r²SCAN+D3(BJ) run on monoclinic niobium diselenide in Cm finished: D(E) averaged from about 0.4 eV below to about 0.4 eV above E_F = 0.713 states/eV per atom
r²SCAN+rVV10 run on SrCuGa6 in P4/mmm, neutral Ga vacancy (next to 2 Cu and 3 Ga), 32-atom cell, from the pure elements finished: formation energy = 1.20 eV
GGA-PBEsol run on orthorhombic ZnHg2S3(100) surface in Cmc21, 6.0 Å thick film finished: electron affinity χ = 4.28 eV
MS1 run on tetragonal Fe3CrTa4 in P4/mmm, neutral C_i, 32-atom supercell, elemental reference states (remark: doubtful: it includes the strain energy of another functional's geometry) finished: formation energy = -0.09 eV
GGA-PBEsol run on Mg2Ge in P31m, neutral H interstitial, 27-atom cell finished: D(E) averaged from about 0.4 eV below to about 0.4 eV above E_F = 0.212 states/eV per atom
GGA-PBEsol run on trigonal SnAl2Sr3O9 in P-3m1 finished: heat of formation = -2.59 eV/atom
r²SCAN run on hexagonal Al3RuNb2(10-10) surface in P63/mmc, 4.5 Å thick film finished: E_surf = 1.97 J/m^2
MACE-MPA-0 (machine-learned potential) run on Ti5Te4 in I4/m finished: average volume per atom = 21.8 Å3/atom [lab value: volume 21.65 Å³/atom (diffraction)]
SG4 run on tetragonal WNb2(001) surface in I4/mmm, 9.7 Å thick film finished: E_surf = 2.91 J/m^2
SG4 run on tetragonal Si6Ge5Sn in P-4m2, neutral Sn_Ge (site 1 of 3), 24-atom supercell, elemental reference states (remark: doubtful: it includes the strain energy of another functional's geometry) finished: formation energy = 0.35 eV
AM05 run on rhombohedral GaPd3Ca2 in R-3m finished: D(E) averaged from about 0.4 eV below to about 0.4 eV above E_F = 0.392 states/eV per atom
HSE run on Hf4SiN2 in Cmcm, neutral Hf interstitial, 42-atom cell, from the pure elements (remark: doubtful: it includes the strain energy of another functional's geometry) finished: formation energy = 8.21 eV